Simulation summary

| formula | space group | system | theory | result | measured |
|---|---|---|---|---|---|
| LiB12 | R-3m | - | r²SCAN | calculated band-gap energy 0.00 eV | - |
| ZrSnF6 | R-3 | - | r2SCAN+rVV10 | volume per atom 16.5 Å^3/atom | ZrSnF6 (P2/c): volume 13.83 Å³/atom (295 K, diffraction) |
| Ba2Sc2O5 | P4/mmm | - | r²SCAN | G-modulus 50 GPa; Young's modulus of elasticity 132 GPa | - |
| tetragonal perovskite TiSnO3 | P4mm | - | r²SCAN | net magnetic moment μ 0.00 μ_B/atom | - |
| Mg2In4Se3S5 | Cm | - | r2SCAN+rVV10 | E_f -0.99 eV per atom | - |
| Au3InO6 | C2/m | temperature: 300 | Boltzmann equation in r2SCAN | average lattice thermal conductivity at 300 K from the Boltzmann transport equation with r2SCAN 5.08 W/(m K); smallest principal value of the lattice thermal conductivity tensor at 300 K from the Boltzmann transport equation with r²SCAN 1.98 W/(m K); lattice thermal conductivity anisotropy ratio κ_max/κ_min at 300 K (BTE, r2SCAN) 3.51; mean relative spectral width of the phonon modes at 300 K from Boltzmann transport theory at the r²SCAN level 2.87 %; off-diagonal share of the lattice thermal conductivity at 300 K from r2SCAN Boltzmann transport 6.19 % | - |
| TaWC2 | P4/mmm | - | r²SCAN | G-modulus 214 GPa; Young's modulus of elasticity 536 GPa | - |
| AgRh3As2Se6 | P1 | - | r2SCAN+rVV10 | D_calc 7.65 g/cm^3; E_compound − E_competing phases 54 meV atom⁻¹; crystal binding energy relative to isolated atoms 4.04 eV per atom; density of states at the Fermi level 0.26 per eV per atom | - |
| Ce4PdGa12 | Im-3m | - | r²SCAN | net magnetic moment μ 0.00 μ_B/atom | - |
| LiMoOBrF4 | P1 | - | rev-vdW-DF2 | calculated band-gap energy 0.77 eV | - |
| ScFeRh2(100) surface | P4/mmm | - | r²SCAN | specific surface energy 2.03 J m⁻² | - |
| Cu2ZrTe2Se | C2/m | - | r²SCAN | net magnetic moment μ 0.00 μ_B/atom | - |
| Ti3ON3 | I-43m | - | r²SCAN | volume per atom 10.7 Å^3/atom | - |
| Li2SrZr2N4 | R-3m | - | HSE | calculated band-gap energy 1.76 eV | - |
| Ga3SiAs3 | R3 | no spin | r²SCAN | D_calc 4.90 g/cm^3 | - |
| BeCo2O4 | Fd-3m | temperature: 300 | Boltzmann equation in r2SCAN+U+rVV10 | average lattice thermal conductivity at 300 K (dispersion-corrected r2SCAN+U) 88.8 W/(m K); r2SCAN+U BTE phonon thermal conductivity κ_ph in the direction of poorest heat conduction at 300 K 88.83 W/(m K); lattice thermal conductivity anisotropy κ_max/κ_min at 300 K (r2SCAN+U, BTE) 1.00; average phonon linewidth-to-frequency ratio at 300 K from the Boltzmann transport equation with r2SCAN+U 0.20 %; off-diagonal share of the phonon thermal conductivity at 300 K in an r2SCAN+U BTE calculation 0.00 % | - |